Calculations on rhombohedral Ti2FeCoSb2 [R3m] with r2SCAN yield a V/N of 17.3 Å³ per atom. Measurements on SrPd2 (Fd-3m) find a volume of 19.77 Å³/atom (diffraction). Calculations on cubic Laves phase SrPd2 [Fd-3m] with r2SCAN yield a V/N of 20.2 Å³ per atom. Calculations on tetragonal Ta2WBe2 [P4/mbm] with r2SCAN yield a V/N of 13.4 Å³ per atom. Calculations on tetragonal Pb7MgAl16Te32 [I422] with HSEsol yield a V/N of 30.7 Å³ per atom. With r2SCAN+rVV10, we obtain for BaCa2Pd [Cmcm] a V/N of 35.4 Å³ per atom. Calculations on ThRhSn [P-62m] with LDA yield a V/N of 21.5 Å³ per atom. As measured, Na2LiAlP2 (Cmce) has a volume of 19.00 Å³/atom (diffraction). With r2SCAN+rVV10, we obtain for orthorhombic Na2LiAlP2 [Cmce] a V/N of 18.6 Å³ per atom. Experimentally, LaAlO3 (R-3c) has a volume of 10.85 Å³/atom (diffraction). With HSE06, we obtain for rhombohedral LaAlO3 [R-3c] a V/N of 10.8 Å³ per atom. With r2SCAN, we obtain for hexagonal Zr2Mo3Co [P63/mmc] a V/N of 17.2 Å³ per atom. Calculations on monoclinic Ag8Hg3Ge4MoO16 [C2] with r2SCAN yield a V/N of 15.0 Å³ per atom. With r2SCAN, we obtain for Pr2WC2 [P42/mnm] a V/N of 17.9 Å³ per atom. Calculations on NaBiS2 [R-3m] with r2SCAN+rVV10 yield a V/N of 23.4 Å³ per atom. When ScRu (Pm-3m) is measured, the volume is 16.43 Å³/atom (diffraction). With PBEsol, we obtain for CsCl-type ScRu a V/N of 15.9 Å³ per atom. With r2SCANh, we obtain for MgZn3O4 [Cm] a V/N of 11.7 Å³ per atom. Calculations on tetragonal NdZnGa3 [I4mm] with r2SCAN yield a V/N of 19.2 Å³ per atom. Calculations on monoclinic Rb8Na16Sb8Se31S [Cm] with HSEsol yield a V/N of 31.3 Å³ per atom. Experiment gives LaS (Fm-3m) a volume of 25.08 Å³/atom (diffraction). With r2SCAN+rVV10, we obtain for NaCl-type lanthanum monosulphide (non-spin-polarized) a V/N of 25.2 Å³ per atom. With r2SCAN, we obtain for Nd2Hg7 [P-3m1] a V/N of 24.5 Å³ per atom. With r2SCAN+rVV10, we obtain for tetragonal CsI2 [I4/mmm] a V/N of 51.8 Å³ per atom. With r2SCAN+rVV10, we obtain for arsenopyrite-type RuSbTe [P21/c] a V/N of 22.2 Å³ per atom. Calculations on tetragonal TlAg2GaSe4 [I-4] with r2SCAN yield a V/N of 27.0 Å³ per atom. Calculations on rhombohedral Fe2Cu2Ga [R-3m] with r2SCAN yield a V/N of 12.2 Å³ per atom. Calculations on tetragonal YPd5Au2 [I4/mmm] with r2SCAN yield a V/N of 16.7 Å³ per atom. With r2SCAN, we obtain for cubic V2RuOs [Fm-3m] a V/N of 13.6 Å³ per atom. Experiment gives LiTlHPO3 (C2) a volume of 13.84 Å³/atom (diffraction). With r2SCAN+rVV10, we obtain for LiTlHPO3 [C2] a V/N of 13.5 Å³ per atom. Calculations on trigonal GaIr2O6 [P321] with r2SCAN yield a V/N of 10.2 Å³ per atom. With r2SCAN, we obtain for cubic CoAl2 [Fd-3m] a V/N of 13.0 Å³ per atom. In experiments on Ba2ZnAs2 (Ibam), the volume is 30.14 Å³/atom (200 K, diffraction). Calculations on Ba2ZnAs2 [Ibam] with r2SCAN yield a V/N of 30.7 Å³ per atom. Calculations on orthorhombic HfCuSi [Pnma] with r2SCAN yield a V/N of 14.9 Å³ per atom. With r2SCAN, we obtain for Th5AsSe4 [Immm] a V/N of 26.4 Å³ per atom. Calculations on rhombohedral Cr8WMo7F48 [R-3] with r2SCAN+U yield a V/N of 12.9 Å³ per atom. Calculations on tetragonal Hg4Te3S [I-42m] with r2SCAN+rVV10 yield a V/N of 32.3 Å³ per atom.